Computed values

GGA-PBE gives diplatinum silicide (Pt2Si) in P63/mmc a volume of 15.2 Å³/atom. Measurements on Pt2Si (I4/mmm) find a volume of 15.49 Å³/atom (diffraction).
GGA-PBEsol predicts that Sr2ZrSnO6 in I4/m (-1.6% equibiaxial strain in (100)) has a volume of 13.2 Å³/atom.
PET-OMat-S+D3(BJ) (machine-learned potential) predicts that InGaN2 in P-4m2 has a volume of 13.5 Å³/atom.
SCAN predicts that TiHfNbN3 in P3m1 has a volume of 10.6 Å³/atom.